Computed values

With CHGNet 0.3.0 (machine-learned potential), we obtain for Au3Zn3Si2 (Pmmm) (under 8 GPa) (remark: doubtful: it relaxed to a cell whose proportions differ from the given one's by over 8%) a cell volume per atom of 15.5 Å3/atom.
With PET-OMAD-S+D3(BJ) (machine-learned potential), we obtain for Sn2PbBaO6 (Amm2) (biaxially strained by -0.5% in the (001) plane) a cell volume per atom of 13.5 Å3/atom.
Calculations on SbGa2AlN4 (P-42m) with PBE+rVV10L yield a cell volume per atom of 13.1 Å3/atom.
Calculations on NiCo5Fe6 (Pmmm) (uniaxial strain ε = +0.8% along [010]) with MACE-MPA-0 (machine-learned potential) yield a cell volume per atom of 11.7 Å3/atom.
Calculations on CdZnTe2 (R3m) (biaxially strained by +2.25% in the (0001) plane) with bond-order (force field) yield a cell volume per atom of 31.5 Å3/atom.
Calculations on ScInN2 (R3m) with DFT-LDA yield a cell volume per atom of 14.5 Å3/atom.
With MACE-MPA-0 (machine-learned potential), we obtain for ZnCdSe2 (P3m1) (+2.4% biaxial strain in the (0001) plane) a cell volume per atom of 27.7 Å3/atom.
With PET-OMAD-S (machine-learned potential), we obtain for Al2GaInN4 (I-4) (under 7.5 GPa) a cell volume per atom of 11.4 Å3/atom.
Calculations on Ga4SeS3 (P3m1) (uniaxial strain ε = +2.4% along [1-100]) with PBE+D3(BJ) yield a cell volume per atom of 22.8 Å3/atom.
With PET-OMat-S (machine-learned potential), we obtain for La3Fe2AlO9 (Cmmm) a cell volume per atom of 11.9 Å3/atom.
With GGA-PBEsol, we obtain for Ge3SiO8 (R-3) (biaxially strained by +1.2% in the (0001) plane) a cell volume per atom of 8.5 Å3/atom.
With PW91, we obtain for Sn2CuAg5 (Pmm2) a cell volume per atom of 18.8 Å3/atom.
With GGA-PBE, we obtain for AgAsSe2 (P3m1) a cell volume per atom of 27.8 Å3/atom. Experiment gives AgAsSe2 (R-3m) a volume of 22.54 Å³/atom (diffraction).
Calculations on Pb5Zr3Ti2O15 (Cm) with GGA-PBEsol yield a cell volume per atom of 13.6 Å3/atom.
Calculations on AlIn3N4 (Pm) (uniaxial strain ε = +2% along [100]) with r²SCAN yield a cell volume per atom of 14.3 Å3/atom.
With GGA-PBEsol, we obtain for CdPbGeS4 (I-4) a cell volume per atom of 27.2 Å3/atom.